Simulation summary

Crystal	Symmetry	Case	Theory	Remark	Maximum zone-center phonon frequency (no LO-TO splitting) [cm⁻¹]	lab value
Ta2Cu	I4/mmm	-	GGA-PBEsol	without LO-TO splitting	207	-
CrCdInF<sub>6</sub>	P312	at the lattice parameters of MoCdInF<sub>6</sub>	GGA-PBEsol	without LO-TO splitting	470	-
monoclinic ordered In₀.₂₅Ga₀.₂₅Al₀.₅P	Cm, #8	(001) biaxial strain, ε = -3%	GGA-PBEsol	without LO-TO splitting	462	-
MgCd<sub>2</sub>BeS<sub>4</sub>	Pm	-	GGA-PBEsol	without LO-TO splitting	528	-
CoP	I4<sub>1</sub>md	-	LDA	without LO-TO splitting	394	-
GdCuMnGe<sub>2</sub>	I-4m2	-	HSE	without LO-TO splitting	254	-
BaSrPdAg	Amm2	-	HSE	without LO-TO splitting	120	-
GePTe<sub>3</sub>	R-3	(0001) in-plane biaxial strain of +3%, no out-of-plane cell relaxation	rVV10	without LO-TO splitting	262	-
K<sub>3</sub>NaCl<sub>4</sub>	Cmmm	-	r²SCAN	without LO-TO splitting	182	-
hafnon (HfSiO<sub>4</sub>)	-	-	SevenNet-l3i5 (machine-learned potential)	without LO-TO splitting	966	highest zone-centre phonon 1022 cm⁻¹ (powder, Raman spectroscopy)
RuCu5	Cmmm	-	GGA-PBEsol	without LO-TO splitting	259	-
BaO	P6<sub>3</sub>/mmc	-	r²SCAN	without LO-TO splitting	253	BaO (Fm-3m): highest zone-centre phonon 146 cm⁻¹ (infrared TO mode)
Hf<sub>2</sub>TaNbGe<sub>2</sub>	Immm	+3% [001]/[010] shear strain	GGA-PBEsol	without LO-TO splitting	282	-
BeCd<sub>3</sub>S<sub>4</sub>	I-42m	-	r²SCAN	without LO-TO splitting	486	-
CaInMnF<sub>6</sub>	P312	-	SevenNet-l3i5 (machine-learned potential)	doubtful: it relaxed to a cell whose proportions differ from the given one's by over 8%; without LO-TO splitting	364	-
Hg2STe	I-42d	-	GGA-PBEsol	without LO-TO splitting	252	-
Ac<sub>2</sub>Lu<sub>2</sub>Te<sub>5</sub>S	Cm	-0.8% biaxial strain parallel to (010)	r²SCAN	without LO-TO splitting	213	-
In3AlS6	Cm	+3.6% shear strain between [100] and [010]	HSE06+D3(BJ)	without LO-TO splitting	556	-
Zr<sub>2</sub>N<sub>2</sub>Te	P6<sub>3</sub>/mmc	under 5 GPa pressure	HSE	without LO-TO splitting	644	-
NbW2C2N	Amm2	-	PET-OMAD-S (machine-learned potential)	without LO-TO splitting	667	-
Sr<sub>2</sub>PbSnO<sub>6</sub>	P2<sub>1</sub>/c	under 12 GPa pressure	HSE	without LO-TO splitting	776	-
MgAg<sub>2</sub>Cu	I4/mmm	-2.4% biaxial strain parallel to (110)	HSE	without LO-TO splitting	261	-
WRu<sub>2</sub>Zn	Fm-3m	-	vdW-DF3-opt1	without LO-TO splitting	243	-
Ta<sub>2</sub>Ti<sub>4</sub>CN<sub>2</sub>	C2	-	SevenNet-0 (machine-learned potential)	without LO-TO splitting	553	-
Pb<sub>5</sub>S<sub>4</sub>Se	I4/mmm	-	r²SCAN	without LO-TO splitting	223	-
NbIrCo	P6<sub>3</sub>/mmc	+1.2% uniaxial deformation along [11-20]	GGA-PBEsol	without LO-TO splitting	255	-
Mg3IrGa3Ge2	P-62m	-	GGA-PBEsol	without LO-TO splitting	238	-
Si<sub>5</sub>C	P3m1	-	HSEsol	without LO-TO splitting	763	-
Cu2MoBr6	R-3	-	rVV10	without LO-TO splitting	214	-
InAl5As3Sb3	P3m1	-1% biaxial strain in the (11-20) plane	r²SCAN	without LO-TO splitting	379	-
HfZrTi<sub>2</sub>S<sub>8</sub>	P3m1	-2% uniaxial deformation along [11-20]	r2SCAN+D3(BJ)	without LO-TO splitting	385	-
K2GaF5	P4/mmm	-	PET-MAD-S 1.6 (machine-learned potential)	without LO-TO splitting	548	-